DFT results

compound & symmetry & system & method & remark & result & experiment \\
\hline
α-Ga & - & +3.6% biaxial strain in the (100) plane, other dimensions held & GGA-PBE & without LO-TO splitting & highest Γ-point phonon frequency 195 1/cm & unstrained Ga (Cmce): highest zone-centre phonon 246 cm⁻¹ (Raman scattering) \\
Ti$_{2}$C & R-3m, no. 166 & -1.5% biaxial strain in the (10-10) plane, other dimensions held & GGA-PBE & - & N(E) within ~0.2 eV of E$_{F}$ 0.580 states/eV per atom; mean carrier speed at the Fermi energy 3.052 10⁵ m/s; E$_{strain}$ 6.207 meV atom⁻¹; ⟨σ$_{∥}$⟩ (tension positive) -5.348 GPa & - \\
Sn$_{2}$GeSiO$_{8}$ & Pm, no. 6 & -0.75% biaxial strain in the (001) plane & revTPSS & - & hole effective mass (harmonic mean over directions) 1.590 m_e & - \\
LiTi$_{2}$O$_{4}$ spinel & - & - & r2SCAN meta-GGA & - & N(E) within ~0.4 eV of E$_{F}$ 0.344 states/eV per atom & - \\
wüstite (FeO) & - & started as R-3m & GGA-PBE & - & atomic volume 10.0 Å3/atom & volume 10.12 Å³/atom (298 K, diffraction) \\
InNaO & P4/mmm, no. 123 & - & DFT-LDA & - & Debye temperature Θ$_{D}$ from the average sound velocity 373.1 K & - \\
gray tin (Sn) & - & - & WC & without LO-TO splitting & highest Γ-point phonon frequency 184 1/cm & Sn (alpha-Sn, diamond structure, Fd-3m): highest zone-centre phonon 197 cm⁻¹ (film, Raman spectroscopy) \\
Li$_{3}$Cl$_{2}$Br & P-6m2, no. 187 & - & GGA-PBE & without LO-TO splitting & highest Γ-point phonon frequency 401 1/cm & - \\
Ti$_{4}$C$_{3}$ & R-3m, no. 166 & -3% biaxial strain in the (10-10) plane & GFN1-xTB (tight binding) & - & E$_{strain}$ 7.586 meV atom⁻¹; ⟨σ$_{∥}$⟩ (tension positive) -3.378 GPa & - \\
GaAl$_{4}$P$_{4}$As & R3m, no. 160 & at 4 GPa & r2SCAN meta-GGA & - & atomic volume 20.1 Å3/atom & - \\
Ba$_{3}$ZrTi$_{2}$O$_{9}$ & Amm2, no. 38 & -1% uniaxial strain along [100] & rigid-ion Morse (force field) & doubtful & E$_{strain}$ 0.951 meV atom⁻¹; σ (uniaxial, tension positive) -2.294 GPa & - \\
Sb$_{4}$As$_{3}$I$_{3}$ & Cm, no. 8 & - & DFT-LDA & doubtful: it includes the strain energy of another functional's geometry & E$_{f}$ -0.27 eV atom⁻¹ & - \\
Sc$_{2}$InGaO$_{6}$ & R3, no. 146 & -2.25% biaxial strain in the (0001) plane & GGA-PBEsol & - & out-of-plane strain normal to (0001) 2.219 % & - \\
2H-AgCoO$_{2}$ & P6$_{3}$/mmc, no. 194 & - & r2SCAN meta-GGA & - & atomic volume 10.9 Å3/atom & - \\
Hg3ZnTe4 & P-4m2 & - & Stillinger-Weber (force field) & without LO-TO splitting & highest Γ-point phonon frequency 257 1/cm & - \\
Li$_{2}$Co$_{3}$NbO$_{8}$ & R-3m, no. 166 & -3% uniaxial strain along [1-100] & GGA-PBE & - & E$_{strain}$ 5.181 meV atom⁻¹; σ (uniaxial, tension positive) -5.332 GPa & - \\